First-principles data

According to r2SCAN, Cs2F13Rb2Sc3 in P4/mmm has a mean atomic volume of 19.0 Å^3/atom. At the r2SCAN level, barium digermanide in P6_3/mmc shows a mean atomic volume of 27.8 Å^3/atom. In the lab, BaGe2 (I41/amd) shows a volume of 27.76 Å³/atom (diffraction). According to r2SCAN, KO2Pt in Cmcm has a mean atomic volume of 19.3 Å^3/atom. At the r2SCAN level, CsIrO4 in Pbcm shows a mean atomic volume of 15.4 Å^3/atom. At the PBEsol level, F12Mo2Pb3 in R3 shows a mean atomic volume of 15.9 Å^3/atom. At the PBE level, inverse perovskite InNTb3 shows a mean atomic volume of 22.8 Å^3/atom. Experiment gives InNTb3 (Pm-3m) a volume of 22.29 Å³/atom (diffraction). At the r2SCAN level, K2TlSbI6 in R3 shows a mean atomic volume of 47.2 Å^3/atom. At the r2SCAN+rVV10 level, cesium chromium trichloride in C2/c shows a mean atomic volume of 27.1 Å^3/atom. When CsCrCl3 (P63mc) is measured, the volume is 28.38 Å³/atom (diffraction). At the r2SCAN level, FNaRaS in P4/nmm shows a mean atomic volume of 24.0 Å^3/atom. At the r2SCAN level, AuCu2NaO4 in P4_2/mmc shows a mean atomic volume of 10.9 Å^3/atom. At the r2SCAN+rVV10 level, Fe2MnSb2V in P-4m2 shows a mean atomic volume of 17.1 Å^3/atom. According to PBEsol, GeLi5N3 in Imm2 has a mean atomic volume of 9.0 Å^3/atom. According to r2SCAN, barium cadmium tantalate in P-3m1 has a mean atomic volume of 14.5 Å^3/atom. At the r2SCAN level, B11CCsRb in P4mm shows a mean atomic volume of 11.1 Å^3/atom. At the PBE level, Cr2La3N6 in I4/mmm shows a mean atomic volume of 13.5 Å^3/atom. According to r2SCAN+U, Ba3Fe2O5 in Immm has a mean atomic volume of 16.9 Å^3/atom. According to r2SCAN, Lu2PtS4 in Cmmm has a mean atomic volume of 21.0 Å^3/atom. According to r2SCAN+rVV10, Cl9Rb3U2 in R-3c has a mean atomic volume of 31.0 Å^3/atom. At the r2SCAN level, Fe5Li2S8 in P2 shows a mean atomic volume of 21.1 Å^3/atom. According to r2SCAN, C2N2PtSr in R-3m has a mean atomic volume of 20.9 Å^3/atom. According to HSE06+D3, Hg3Xe in P63/mmc has a mean atomic volume of 39.2 Å^3/atom. According to HSE06, Ba2O2Pd in I4/mmm has a mean atomic volume of 20.2 Å^3/atom. At the PBE level, KLuO2 in P6_3/mmc shows a mean atomic volume of 15.7 Å^3/atom. At the r2SCAN level, FeNb in Pm-3m shows a mean atomic volume of 14.6 Å^3/atom. According to PBEsol, As4Pd7Rb2 in R-3m has a mean atomic volume of 20.7 Å^3/atom. According to r2SCAN, Ge2Hf3PRu3 in P-62m has a mean atomic volume of 15.8 Å^3/atom. At the r2SCAN level, T-yttrium tantalate shows a mean atomic volume of 12.3 Å^3/atom. In the lab, YTaO4 (P2/c) shows a volume of 12.25 Å³/atom (diffraction). According to r2SCAN+U+rVV10, Rb5Fe3Cl12 in P1 has a mean atomic volume of 29.4 Å^3/atom. At the r2SCAN+rVV10 level, PbSn2Br6 in C2/m shows a mean atomic volume of 31.7 Å^3/atom. At the r2SCAN+rVV10 level, Ag2Na2S4Si in Fddd shows a mean atomic volume of 21.6 Å^3/atom. At the r2SCAN level, Al4Os3Ru2Ti in R-3m shows a mean atomic volume of 13.7 Å^3/atom. At the r2SCAN+D4 level, CuSbTe2Ti in P-3m1 shows a mean atomic volume of 25.0 Å^3/atom.